Simulation summary

We ran vdW-DF-C09 on In3GaAl2Sb6 (P3m1) (remark: doubtful: it includes the strain energy of another functional's geometry) and found that its formation energy is -0.06 eV atom⁻¹.
When Ga4NAs2Sb (I-4, tetragonal) is calculated with PBEsol, the lowest optical phonon frequency at Γ (imaginary shown as negative) is 73.00 cm^-1.
When SrPd4Ag (F-43m, cubic) is calculated with BLYP, the formation energy is -0.43 eV atom⁻¹.
When ZnPtNi2N (P4/mmm, tetragonal) is calculated with MACE-MPA-0 (machine-learned potential), the Hill shear modulus is 53.31 GPa, the Hill-averaged Young's modulus is 144.5 GPa, the c11 is 305.9 GPa, the c12 is 164.0 GPa, the c13 is 119.6 GPa and the c33 is 174.4 GPa.
We ran WC on LaPdMnGe2 (I-4m2, tetragonal) (under biaxial strain of +2% in the (110) plane) and found that its electronic DOS in a window of about ±0.2 eV centered on the Fermi energy is 0.479 states/eV per atom, its spin polarization P close to the Fermi level is -0.98 % and its max. atomic spin moment ms is 3.527 Bohr magnetons.
We ran r²SCAN on ordered PbSe0.5Te0.5 (P3m1, trigonal) (P = 0.5 GPa) and found that its density is 6.603 g/cm³, its nearest-neighbor distance averaged over all atoms is 3.057 Å and its Pb-site bond length averaged over the 4 nearest neighbours is 3.087 Å.
When SrCu2Te2 (I4/mmm, tetragonal) (uniaxial [100] strain of -1.2%) is calculated with BLYP, the strain energy Es is 0.906 meV per atom and the uniaxial stress (tension positive) is -0.916 GPa.
When Ti3O (Cmmm, orthorhombic) is calculated with r2SCAN+D3(BJ)-ATM, the atomic volume is 13.2 Å³/atom. Experiment gives Ti3O (P-31c) a volume of 13.72 Å³/atom (diffraction).
We ran HSE06 on B2 ruthenium monosilicide (remark: doubtful: it includes the strain energy of another functional's geometry) and found that its formation energy is -0.84 eV atom⁻¹. As measured, RuSi (phase not stated) has a formation enthalpy of -67 kJ/mol (298 K).
When ordered Cd0.5Mg0.5S0.5Se0.5 (R3m, rhombohedral) is calculated with HSE06, the calculated lowest direct bandgap is 2.179 eV.
When selenium monosulfide (SeS) (P1, triclinic) (under biaxial strain of -1.5% in the (010) plane) is calculated with rVV10 (remark: doubtful: it relaxed to a cell whose proportions differ from the given one's by over 8%; without LO-TO splitting), the top zone-centre optical mode is 400 cm^-1.
We ran rVV10 on boron nitride (BN) (P-6m2, hexagonal) (-4.5% strain along the [1-100] axis, no transverse cell relaxation) and found that its lowest optical phonon frequency at Γ (imaginary shown as negative) is 38.66 cm^-1.